First-principles data

With r2SCAN, we obtain for the indium tin fluoride InSn2F5 (P-1, #2) a V/N of 20.0 Å³ per atom.
With r2SCAN, we obtain for C1 Li1 N1 O1 (R3m, #160) a V/N of 10.8 Å³ per atom.
Calculations on the lanthanum nitride LaN3 (C2/m, #12) with r2SCAN yield a V/N of 17.4 Å³ per atom.
Calculations on fcc Ga with r2SCAN yield a V/N of 18.0 Å³ per atom. In experiments on Ga (Cmcm), the volume is 18.68 Å³/atom (257 K, diffraction).